DFT results

* SiC (silicon carbide) (P3m1, trigonal), Sb_Si (site 3 of 5), 1/20 substitution: GGA-PBE calculated widest DOS gap near the Fermi level EF 1.764 eV, calculated energy of the lowest unoccupied state relative to the highest occupied state 0.000 eV; vs experiment: undoped SiC (4H, P63mc): band gap 3.27 eV (indirect, exciton gap)
* stishovite (silicon dioxide): HSEsol calculated widest DOS gap near the Fermi level EF 7.093 eV, calculated energy of the lowest unoccupied state relative to the highest occupied state 7.093 eV; vs experiment: optical gap 8.75 eV (single crystal, 290 K, optical absorption threshold)